{"formula": "barium disulfide", "sg": "I4/mcm", "case": "on the lattice of SrS2", "xc": "DFT-r2SCAN", "calculated VBM–CBM gap [eV]": 1.69, "expt.": "BaS2 (C2/c): band gap 2.72 eV (nanostructure, diffuse reflectance)"}
{"formula": "TlGeI3", "sg": "R-3", "case": "on the lattice of TlSnI3", "xc": "DFT-HSE06", "lowest optical phonon frequency at Γ (imaginary shown as negative) [cm^-1]": 14.17}